Computed values

B2 ScRu (space group Pm-3m) / PET-OMAD-S (machine-learned potential) / compression modulus: 141 GPa
orthorhombic GaAlPBi (space group Pmm2) / PET-MAD-S 1.6 (machine-learned potential) / compression modulus: 57 GPa
monoclinic ordered Sn0.5GeSi1.5N4 (space group Pm) / MACE-MPA-0 (machine-learned potential) / compression modulus: 155 GPa
rhombohedral K4PBr (space group R-3m), at the lattice parameters of K4PCl / GGA-PBEsol / compression modulus: 14 GPa
Ni2PdCuSn4 (space group P2/m) / SevenNet-l3i5 (machine-learned potential) / compression modulus: 96 GPa
MnH2O2 (space group P-3m1), on the lattice of MgH2O2 / rev-vdW-DF2 / compression modulus: 83 GPa; vs measured: MnH2O2 (P-3m1): bulk modulus = 41 GPa (powder, neutron diffraction under pressure)
orthorhombic MoNbTaP3 (space group Amm2) / PET-OMat-S (machine-learned potential) / compression modulus: 195 GPa
InGaAlN3 (space group P3m1) / GGA-PBEsol / compression modulus: 168 GPa
BaInBi (space group P63/mmc) / MACE-MPA-0 (machine-learned potential) / compression modulus: 25 GPa
AgCu2Al (space group P-6m2) / PET-OMat-S (machine-learned potential) / compression modulus: 109 GPa
orthorhombic ordered Sc0.5Al0.25In0.25N (space group Imma), Imma configuration, 62% heteroatomic pairs / PET-MAD-S 1.6 (machine-learned potential) / compression modulus: 207 GPa
rock salt scandium mononitride (space group Fm-3m) / GGA-PBE / compression modulus: 195 GPa; vs measured: bulk modulus = 221 GPa (powder, synchrotron XRD in a diamond anvil cell to 53.9 GPa)
orthorhombic TiVGe2Si2 (space group F222) / PET-OMat-S (machine-learned potential) / compression modulus: 140 GPa
rhombohedral copper aluminum telluride (CuAlTe2) (space group R-3m) / GGA-PBE / compression modulus: 62 GPa
tetragonal ZnCd2SSe2 (space group I-4m2) / GGA-PBE / compression modulus: 51 GPa
orthorhombic Ga3As2Sb (space group Imm2) / PET-OMAD-S (machine-learned potential) / compression modulus: 59 GPa
hexagonal NbNaO2 (space group P6_3/mmc) / optB88-vdW / compression modulus: 154 GPa
HfTiN2 (space group P-6m2) / PET-MAD-S 1.6 (machine-learned potential) / compression modulus: 234 GPa
trigonal elemental selenium / r²SCAN+D4 (remark: doubtful: it relaxed to a cell whose proportions differ from the given one's by over 8%) / compression modulus: 18 GPa; vs measured: bulk modulus = 8.3 GPa (298 K)
tetragonal hafnium dioxide (HfO2) (space group P4_2/nmc) / MACE-MPA-0+D3(BJ) (machine-learned potential) / compression modulus: 186 GPa; vs measured: HfO2 (PbCl2 type, Pnma): bulk modulus = 340 GPa
SrTiO3 (space group Pm-3m), on the lattice of SrHfO3 / GGA-PBEsol / compression modulus: 88 GPa; vs measured: unstrained SrTiO3 (Pm-3m): bulk modulus = 179 GPa
orthorhombic NbLu3O7 (space group Cmcm) / MACE-MPA-0+D3(BJ) (machine-learned potential) / compression modulus: 165 GPa
orthorhombic ordered Ta0.25Nb0.75P (space group Imm2) / MACE-MPA-0 (machine-learned potential) / compression modulus: 194 GPa
α-quartz SiO2 (space group P3221) / rigid-ion Morse (force field) (remark: doubtful: the cell is unstable against strain in DFT) / compression modulus: 38 GPa; vs measured: bulk modulus = 36.5 GPa (quartz, isotropic polycrystalline average)
c-boron nitride / LDA / compression modulus: 394 GPa; vs measured: bulk modulus = 395 GPa (zinc blende, single crystal, 295 K, x-ray diffraction in diamond anvil cell)
MgSiO3 (space group Imm2) / SevenNet-0 (machine-learned potential) / compression modulus: 160 GPa; vs measured: MgSiO3 (perovskite type, Pnma): bulk modulus = 260 GPa
rhombohedral ordered Sn0.5Ge0.4Si0.1 (space group R3m) / GFN1-xTB (tight binding) / compression modulus: 61 GPa
HfNiGe (space group F-43m) / PET-OMat-S (machine-learned potential) / compression modulus: 142 GPa
cubic TaSTe (space group F-43m) / CHGNet 0.3.0 (machine-learned potential) (remark: doubtful: the cell is unstable against strain in DFT) / compression modulus: 23 GPa
trigonal Al3P2As (space group P3m1) / LDA / compression modulus: 85 GPa
face-centered cubic palladium / GGA-PBE / compression modulus: 169 GPa; vs measured: bulk modulus = 180.8 GPa (fcc)
rock salt zirconium mononitride / GGA-PBE / compression modulus: 252 GPa; vs measured: bulk modulus = 248 GPa